First-principles data

As measured, TiIrGe (Pnma) has a Debye temperature of 399 K (polycrystal, calorimetric, T^3 term of low-temperature specific heat). r2SCAN gives TiIrGe (space group P6̄m2) a longitudinal speed of sound in a polycrystal of 5.244 km/s, a transverse speed of sound in a polycrystal of 2.658 km/s and an elastic Debye temperature of 359.9 K.